Calculated properties

When Hf8N5 (P-4m2) (+3.6% uniaxial strain along [001], other dimensions held) is calculated with r²SCAN, the D(E) averaged from about 0.4 eV below to about 0.4 eV above E_F is 0.421 states/eV per atom and the uniaxial stress (+ tensile, − compressive) is 11.27 GPa.
When TaZrGe2O8 (Pmm2) is calculated with r2SCAN+rVV10 (remark: doubtful), the D(E) averaged from about 0.4 eV below to about 0.4 eV above E_F is 0.167 states/eV per atom.
We ran GGA-PBEsol on monoclinic MoSi8W3 (C2/m) (+1.5% biaxial strain in the (010) plane) and found that its D(E) averaged from about 0.4 eV below to about 0.4 eV above E_F is 0.141 states/eV per atom, its ΔE vs. the undeformed cell is 10.47 meV atom⁻¹ and its mean in-plane stress (negative in compression) is 8.149 GPa.
When monoclinic GePt2Si (Pm) is calculated with GGA-PBEsol, the D(E) averaged from about 0.4 eV below to about 0.4 eV above E_F is 0.258 states/eV per atom.
When HfZr2VN4 (Pmm2) (spins ferromagnetic) is calculated with GGA-PBEsol, the D(E) averaged from about 0.4 eV below to about 0.4 eV above E_F is 0.459 states/eV per atom, the spin polarization ratio near the Fermi energy is 20.82 % and the max. atomic spin moment m_s is 1.206 μB.
When orthorhombic B6Fe4La3Ru4 (Fmm2) is calculated with GGA-PBEsol, the D(E) averaged from about 0.4 eV below to about 0.4 eV above E_F is 0.753 states/eV per atom, the spin polarization ratio near the Fermi energy is -25.95 % and the max. atomic spin moment m_s is 1.299 μB.
We ran GGA-PBE on tetragonal Cr2PdRu (P4/mmm) and found that its D(E) averaged from about 0.4 eV below to about 0.4 eV above E_F is 1.345 states/eV per atom and its max. atomic spin moment m_s is 2.452 μB.
We ran GGA-PBE on HfZr2NbS8 (Pmm2) (remark: doubtful) and found that its D(E) averaged from about 0.4 eV below to about 0.4 eV above E_F is 0.335 states/eV per atom.
When hexagonal S3W (P6/mmm) is calculated with r²SCAN, the D(E) averaged from about 0.4 eV below to about 0.4 eV above E_F is 0.504 states/eV per atom.
When NiCo2S4 (Fd-3m) (-3.6% biaxial strain in the (110) plane, other dimensions held) is calculated with GGA-PBE, the D(E) averaged from about 0.4 eV below to about 0.4 eV above E_F is 0.455 states/eV per atom.
When orthorhombic Li2Pt5Zn5 (Cmm2) (-1.5% biaxial strain in the (001) plane, other dimensions held) is calculated with GGA-PBE, the D(E) averaged from about 0.4 eV below to about 0.4 eV above E_F is 0.338 states/eV per atom.
When orthorhombic PtSi (Pnma) is calculated with r2SCAN+rVV10, the D(E) averaged from about 0.4 eV below to about 0.4 eV above E_F is 0.237 states/eV per atom.
When Ru3RhCo2Al6 (Cmmm) is calculated with r2SCAN+rVV10, the D(E) averaged from about 0.4 eV below to about 0.4 eV above E_F is 0.516 states/eV per atom.
When orthorhombic B3P4Sc (Amm2) (on the lattice of AlB3P4) is calculated with r²SCAN, the D(E) averaged from about 0.4 eV below to about 0.4 eV above E_F is 0.166 states/eV per atom.
When ZrTaAlC (P63mc) is calculated with r2SCAN+rVV10, the D(E) averaged from about 0.4 eV below to about 0.4 eV above E_F is 0.316 states/eV per atom.
We ran r²SCAN on TaNbN2 (P3m1) and found that its D(E) averaged from about 0.4 eV below to about 0.4 eV above E_F is 0.420 states/eV per atom.
We ran GGA-PBE on cubic CsSb2Se6 (Fd-3m) (at 4.5 GPa) and found that its D(E) averaged from about 0.4 eV below to about 0.4 eV above E_F is 0.462 states/eV per atom.
We ran DFT-LDA on orthorhombic MoNbS4 (Pmma) (at 2 GPa) (remark: doubtful) and found that its D(E) averaged from about 0.4 eV below to about 0.4 eV above E_F is 0.466 states/eV per atom.
When hexagonal Co6Ge5SiTi (P6mm) is calculated with GGA-PBEsol, the D(E) averaged from about 0.4 eV below to about 0.4 eV above E_F is 0.778 states/eV per atom, the spin polarization ratio near the Fermi energy is -0.49 % and the max. atomic spin moment m_s is 0.136 μB.
We ran GGA-PBE on rhombohedral CaO8Ti4 (R-3m) and found that its D(E) averaged from about 0.4 eV below to about 0.4 eV above E_F is 0.475 states/eV per atom.
We ran GGA-PBEsol on LiScZn2O4 (P4/mmm) and found that its D(E) averaged from about 0.4 eV below to about 0.4 eV above E_F is 0.059 states/eV per atom.
When monoclinic S8TaZr3 (P2/m) (on the lattice of Zr3TaSe8) is calculated with SCAN (remark: doubtful: the average over energy may be far from the value at the Fermi level itself, and can even change the other way), the D(E) averaged from about 0.4 eV below to about 0.4 eV above E_F is 0.309 states/eV per atom.
We ran rVV10 on trigonal C9Si3Sn4 (P3m1) (+1.6% biaxial strain in the (0001) plane) and found that its D(E) averaged from about 0.4 eV below to about 0.4 eV above E_F is 0.156 states/eV per atom, its ΔE vs. the undeformed cell is 6.731 meV atom⁻¹ and its mean in-plane stress (negative in compression) is 4.850 GPa.
We ran MS2 on D8m Si3W5 (+2% uniaxial strain along [001]) and found that its D(E) averaged from about 0.4 eV below to about 0.4 eV above E_F is 0.570 states/eV per atom.
We ran GGA-PBEsol on sigma-AlTa2 and found that its D(E) averaged from about 0.4 eV below to about 0.4 eV above E_F is 0.643 states/eV per atom.
When monoclinic C5GeSi6 (Cm) is calculated with PBE+D3, the D(E) averaged from about 0.4 eV below to about 0.4 eV above E_F is 0.084 states/eV per atom.
We ran GGA-PBE on rhombohedral Ir3O8Ru (R-3) (+1% biaxial strain in the (11-20) plane) (remark: doubtful) and found that its D(E) averaged from about 0.4 eV below to about 0.4 eV above E_F is 0.614 states/eV per atom.
When orthorhombic Sb2Se (Cmce) (at 6 GPa) is calculated with r²SCAN, the D(E) averaged from about 0.4 eV below to about 0.4 eV above E_F is 0.458 states/eV per atom.
We ran r2SCAN+rVV10 on Sn3C2Ge (P3m1) (at 4 GPa) and found that its D(E) averaged from about 0.4 eV below to about 0.4 eV above E_F is 0.177 states/eV per atom.
When trigonal C6Ta5Zr (P-3m1) (-2% biaxial strain in the (0001) plane) is calculated with r²SCAN, the D(E) averaged from about 0.4 eV below to about 0.4 eV above E_F is 0.281 states/eV per atom, the ΔE vs. the undeformed cell is 18.89 meV atom⁻¹ and the mean in-plane stress (negative in compression) is -13.51 GPa.
When monoclinic CoFe3Ni8 (P2/m) (+2.25% uniaxial strain along [001]) is calculated with GGA-PBEsol, the D(E) averaged from about 0.4 eV below to about 0.4 eV above E_F is 0.851 states/eV per atom, the spin polarization ratio near the Fermi energy is -55.95 % and the max. atomic spin moment m_s is 2.904 μB.
We ran DFT-LDA on rhombohedral CoNi (R-3m) and found that its D(E) averaged from about 0.4 eV below to about 0.4 eV above E_F is 1.239 states/eV per atom, its spin polarization ratio near the Fermi energy is -60.24 % and its max. atomic spin moment m_s is 1.599 μB. In the lab, CoNi (alloy, Fm-3m) shows an ordered moment of 1.8 μB (for Co, neutron diffuse scattering).